{"formula": "Ba2MgBi2", "sg": "Cmc21", "xc": "mTASK", "computed widest gap near the Fermi level [eV]": 1.828, "computed gap between filled and empty levels [eV]": 1.828}
{"formula": "BaGd2O5Pd", "sg": "P4/mbm, no. 127", "xc": "DFT (r2SCAN)", "computed widest gap near the Fermi level [eV]": 2.525, "computed gap between filled and empty levels [eV]": 2.525}
{"formula": "ordered Cd0.5Hg0.5Te", "case": "Cu incorporated on the Hg sublattice in a sheet, on 1 of 8 sublattice sites", "xc": "DFT (r2SCAN)", "computed widest gap near the Fermi level [eV]": 1.008, "computed gap between filled and empty levels [eV]": 0.000}
{"formula": "ordered Rb0.4Na0.6Br", "sg": "C2/m, no. 12", "case": "neutral Br vacancy (next to 4 Na), 30 atoms/cell", "xc": "r2SCAN+rVV10", "computed widest gap near the Fermi level [eV]": 3.387, "computed gap between filled and empty levels [eV]": 0.446}
{"formula": "wurtzite MgTe", "xc": "hybrid DFT (HSE06)", "computed widest gap near the Fermi level [eV]": 3.306, "computed gap between filled and empty levels [eV]": 3.306, "measured": "band gap = 3.49 eV (β, wurtzite, direct)"}
{"formula": "CaWO4", "sg": "I41/a", "case": "Sn substituting for Ca, 1 in 8", "xc": "hybrid DFT (HSE06)", "computed widest gap near the Fermi level [eV]": 4.171, "computed gap between filled and empty levels [eV]": 4.171}
{"formula": "CuLi5O4", "sg": "C2/m, no. 12", "case": "neutral Li vacancy (site 2 of 3), 40 atoms/cell", "xc": "HISS", "computed widest gap near the Fermi level [eV]": 2.208, "net spin moment of the cell [μB]": 1, "largest spin moment on one atom [μB]": 0.290}
{"formula": "chalcopyrite BCuSe2", "sg": "I-42d, no. 122", "xc": "SCAN", "computed widest gap near the Fermi level [eV]": 1.715, "computed gap between filled and empty levels [eV]": 1.715}
{"formula": "Hf2O9Pb3Ti", "sg": "P3m1, no. 156", "case": "vanadium incorporated on the Hf sublattice (site 1 of 2), on 1 of 4 sublattice sites", "xc": "hybrid DFT (HSE06)", "computed widest gap near the Fermi level [eV]": 3.091, "computed gap between filled and empty levels [eV]": 3.091, "net spin moment of the cell [μB]": 1, "largest spin moment on one atom [μB]": 0.992}
{"formula": "monoclinic Ge2In2O7", "case": "C incorporated on the O sublattice (site 2 of 3), x_C = 7.14%", "xc": "DFT (PBEsol)", "remark": "doubtful", "computed widest gap near the Fermi level [eV]": 0.600, "measured": "undoped Ge2In2O7 (C2/m): band gap = 4.43 eV"}
{"formula": "O3SnSr", "sg": "Imma, no. 74", "xc": "hybrid DFT (HSE06)", "computed widest gap near the Fermi level [eV]": 3.483, "computed gap between filled and empty levels [eV]": 3.483, "measured": "O3SnSr (Pnma): band gap = 4.0 eV (approximate value)"}
{"formula": "wurtzite-stannite Cu2GeS4Zn", "sg": "Pmn2_1, no. 31", "case": "C incorporated on the Ge sublattice, on 1 of 4 sublattice sites", "xc": "HSE12s", "computed widest gap near the Fermi level [eV]": 2.222, "computed gap between filled and empty levels [eV]": 2.222, "measured": "undoped Cu2GeS4Zn (orthorhombic, Pmn21): band gap = 2.1 eV"}
{"formula": "AsFHfO4", "sg": "C2/m, no. 12", "case": "N incorporated on the O sublattice (site 1 of 3), on 1 of 16 sublattice sites", "xc": "M06-SX", "computed widest gap near the Fermi level [eV]": 3.299, "computed gap between filled and empty levels [eV]": 3.299, "net spin moment of the cell [μB]": 1, "largest spin moment on one atom [μB]": 0.627}
{"formula": "AgAl3As2Se2", "sg": "P-4m2, no. 115", "case": "Sn incorporated on the As sublattice, on 1 of 8 sublattice sites", "xc": "AM05", "computed widest gap near the Fermi level [eV]": 0.400, "computed gap between filled and empty levels [eV]": 0.000}
{"formula": "monoclinic InO4V", "sg": "C2/m, no. 12", "case": "Au incorporated on the In sublattice (site 1 of 2), on 1 of 4 sublattice sites", "xc": "hybrid DFT (HSE06)", "computed widest gap near the Fermi level [eV]": 2.089, "computed gap between filled and empty levels [eV]": 2.089, "net spin moment of the cell [μB]": 2, "largest spin moment on one atom [μB]": 0.984}
{"formula": "Ca4GeSe5", "sg": "I4, no. 79", "case": "neutral F in an interstitial position, 30 atoms/cell", "xc": "hybrid DFT (HSE06)", "computed widest gap near the Fermi level [eV]": 1.829, "computed gap between filled and empty levels [eV]": 0.619, "net spin moment of the cell [μB]": 1, "largest spin moment on one atom [μB]": 0.172}
{"formula": "NiGaAlO4", "sg": "Imma", "case": "neutral O vacancy (next to 1 Al, 1 Ga and 2 Ni), 28-atom cell", "xc": "evGW0@r2SCAN", "remark": "not the ground state", "computed widest gap near the Fermi level [eV]": 3.407, "computed gap between filled and empty levels [eV]": 3.407}
{"formula": "Cd2Zn3SSe4", "sg": "C2", "case": "Li substituting for Zn (next to 1 S and 3 Se), 1 in 9", "xc": "DFT (r2SCAN)", "computed widest gap near the Fermi level [eV]": 1.717, "computed gap between filled and empty levels [eV]": 0.000}
{"formula": "Pb3S4Sn", "sg": "P2_1/m, no. 11", "xc": "DSH", "computed widest gap near the Fermi level [eV]": 0.881, "computed gap between filled and empty levels [eV]": 0.881}
{"formula": "CaF8HfLi2", "sg": "I-4, no. 82", "case": "neutral H in an interstitial position, 24 atoms/cell", "xc": "MS1", "computed widest gap near the Fermi level [eV]": 4.146, "computed gap between filled and empty levels [eV]": 4.146}
{"formula": "MoTe2", "sg": "P-6m2", "xc": "hybrid DFT (HSE06)", "computed widest gap near the Fermi level [eV]": 1.266, "computed gap between filled and empty levels [eV]": 1.266, "measured": "MoTe2 (2H, P63/mmc): band gap = 1.0 eV (bulk, indirect)"}
{"formula": "CuIn5Se8", "sg": "C2, no. 5", "case": "neutral Li in an interstitial position, 28 atoms/cell", "xc": "hybrid DFT (HSE06)", "computed widest gap near the Fermi level [eV]": 0.815, "computed gap between filled and empty levels [eV]": 0.000, "measured": "undoped CuIn5Se8 (phase not stated): optical gap = 1.32 eV (ordered vacancy compound)"}
{"formula": "KNaMg2P2", "sg": "P4mm", "xc": "DFT (r2SCAN)", "computed widest gap near the Fermi level [eV]": 2.016, "computed gap between filled and empty levels [eV]": 2.016}
{"formula": "CsGaS3", "sg": "P21/c", "xc": "r2SCAN+D4", "computed widest gap near the Fermi level [eV]": 2.886, "computed gap between filled and empty levels [eV]": 2.886, "measured": "band gap = 2.78 eV (powder, optical absorption edge)"}
{"formula": "ordered Mg0.25Cd0.75Te", "sg": "P-43m, no. 215", "case": "Cu incorporated on the Cd sublattice, on 1 of 12 sublattice sites", "xc": "DD-r2SCANH", "computed widest gap near the Fermi level [eV]": 1.545}
{"formula": "Ge2Si3Sn", "sg": "Pm, no. 6", "xc": "hybrid DFT (HSE06)", "computed widest gap near the Fermi level [eV]": 0.629, "computed gap between filled and empty levels [eV]": 0.629}
{"formula": "ordered In0.4Al0.6P", "sg": "Cm, no. 8", "case": "neutral P vacancy (site 3 of 5), 30 atoms/cell", "xc": "RS-DDH", "computed widest gap near the Fermi level [eV]": 0.833, "computed gap between filled and empty levels [eV]": 0.518, "net spin moment of the cell [μB]": 1, "largest spin moment on one atom [μB]": 0.132}
{"formula": "Mo2Se2Te4Ti", "sg": "P3m1, no. 156", "case": "neutral Te vacancy (site 1 of 4), 36 atoms/cell", "xc": "B1WC", "computed widest gap near the Fermi level [eV]": 0.439, "computed gap between filled and empty levels [eV]": 0.439, "net spin moment of the cell [μB]": 0.000, "largest spin moment on one atom [μB]": 0.059}
{"formula": "3R beta-CCuNS", "xc": "M06-2X", "computed widest gap near the Fermi level [eV]": 6.021, "computed gap between filled and empty levels [eV]": 6.021, "measured": "band gap = 3.6 eV (beta, hexagonal (rhombohedral), powder, UV-visible absorption)"}
{"formula": "chalcopyrite ZnGeP2", "sg": "I-42d", "case": "Nb substituting for Ge, 1 in 8", "xc": "r2SCAN+rVV10", "computed widest gap near the Fermi level [eV]": 0.277, "computed gap between filled and empty levels [eV]": 0.220, "measured": "undoped ZnGeP2 (I-42d): band gap = 2.2 eV"}
{"formula": "GaIn2N3", "sg": "R3, no. 146", "case": "neutral Ga vacancy (site 1 of 2), 24 atoms/cell", "xc": "DSH", "computed widest gap near the Fermi level [eV]": 0.903, "computed gap between filled and empty levels [eV]": 0.903, "net spin moment of the cell [μB]": 3, "largest spin moment on one atom [μB]": 0.751}
{"formula": "Br6Cu2Sn", "case": "neutral Br vacancy in a sheet, 36 atoms/cell", "xc": "HISS", "computed widest gap near the Fermi level [eV]": 2.416, "computed gap between filled and empty levels [eV]": 1.072, "net spin moment of the cell [μB]": 1, "largest spin moment on one atom [μB]": 0.216}